## W2Si3As3S4 in P312, trigonal
HSE06 results
theoretical band gap: 1.60 eV

## wurtzite aluminium arsenide in P63mc, hexagonal
DD-r²SCANH with spin-orbit coupling results
theoretical band gap: 2.58 eV
measured: AlAs (cubic, F-43m): band gap 2.16 eV (indirect)

## NaMgSb in P4/nmm, tetragonal
HSE06 results
theoretical band gap: 1.58 eV

## ordered Hg0.25Cd0.5Zn0.25Se in I-4, tetragonal
HSE06 results
theoretical band gap: 1.24 eV

## AgAuO3 in C2, monoclinic
r²SCAN+rVV10 results
theoretical band gap: 0.73 eV

## NF3·3HF in R-3, rhombohedral
HSE06 results
theoretical band gap: 9.39 eV

## SnBi3 in Im-3m, cubic
r²SCAN+rVV10 results
theoretical band gap: 0.00 eV

## Cu3Ge5P6 in I-43m, cubic
HSE06 results
theoretical band gap: 1.13 eV

## Sc6As5Se in C2/m, monoclinic
r2SCAN results
theoretical band gap: 0.00 eV

## Ni9In7Ga2 in P6/mmm
r2SCAN results
theoretical band gap: 0.00 eV

## Zn2AuAlTe4 in I-42m, tetragonal
r²SCAN+rVV10 results
theoretical band gap: 1.29 eV

## ScAl3O6 in Cm, monoclinic
DD-r²SCANH results
theoretical band gap: 7.89 eV

## PbAs2Te4 in Pnma, orthorhombic
HSE06 results
theoretical band gap: 0.50 eV

## Na4Eu(CN2)3 in Im-3m, cubic
HSE06 results
theoretical band gap: 1.83 eV

## Cu2CdSiTe4 in I-4, tetragonal
r2SCAN results
theoretical band gap: 0.68 eV

## LaMg3Sb5Se6S6 in Cm, monoclinic
r²SCANh results
theoretical band gap: 2.23 eV

## magnesium germanium nitride in Pca21, orthorhombic
HSE06 results
theoretical band gap: 4.13 eV
measured: MgGeN2 (Pna21): band gap 4.28 eV (film, optical transmittance)

## Nd3WCr2B12 in Cmmm, orthorhombic
HSE06 results
remark: 4f levels left out
theoretical band gap: 0.00 eV

## Ga2AlO4 in R3m, rhombohedral
HSE06 results
theoretical band gap: 3.11 eV

## Ag2Be7Te8 in P-4m2, tetragonal
HSE06 results
theoretical band gap: 1.77 eV

## Be3SiAs2Te2 in I-42d
HSE06 results
theoretical band gap: 1.59 eV

## Sc15Sb17S48 in P1, triclinic
HSE06 results
theoretical band gap: 2.01 eV

## Li2CaSnGeTe3Se in R3m, rhombohedral
HSEsol results
theoretical band gap: 1.22 eV

## Sc2HfAu3 in P21/m
r2SCAN results
theoretical band gap: 0.00 eV

## AgAuGa2Te4 in I-4, tetragonal
HSE06+D3 results
theoretical band gap: 0.90 eV

## HfSeS in P21/m, monoclinic
TASK results
theoretical band gap: 1.54 eV

## ordered CdSiAs0.5P1.5 in C2, monoclinic
HSE06 results
theoretical band gap: 1.91 eV

## TiNiSb2 in P-3m1, trigonal
PBEsol results
theoretical band gap: 0.00 eV

## K2B2S5 in Pbcn
HSE06 results
theoretical band gap: 3.69 eV

## KNbSe2 in P-6m2, hexagonal
HSE06 results
theoretical band gap: 1.12 eV

## double perovskite Cs2AgInF6
HSE06 results
theoretical band gap: 4.14 eV

## Y7Ta3O18 in P-1, triclinic
r²SCANh results
theoretical band gap: 4.34 eV